Formula; Symmetry; Case; Functional; Remark; Calculated Eg (direct) [eV]; experimental value
CH₄ (methane); C2/c; at 8 GPa; HSE06 hybrid DFT; -; 10.00; -
MgHgZnS3; Pmm2; -; HSE06 hybrid DFT; -; 2.118; -
CdInBiTe; R3m; -; r²SCAN0; doubtful: the k-mesh, or the interpolation on it, may be too coarse; 0.446; -
ordered Hg₀.₂Zn₀.₈S₀.₆Te₀.₄; Imm2; -; DD-r²SCANH; -; 1.529; -
2H-ScCuO₂; -; -2% uniaxial strain along [1-100]; DFT-LDA; -; 2.281; unstrained ScCuO2 (3-layer polytype, R-3m): optical gap 3.88 eV (powder, UV-vis absorption spectra)
SrPdH₄; Immm; -; DFT (PBEsol); -; 2.000; -
sphalerite (zinc monosulfide); -; +1% uniaxial strain along [110]; HSE06 hybrid DFT; -; 3.350; unstrained ZnS (β, F-43m): band gap 3.6 eV (0 K)
HfAs2O6F2; P-3m1; -; DD-RSH-CAM; -; 8.768; -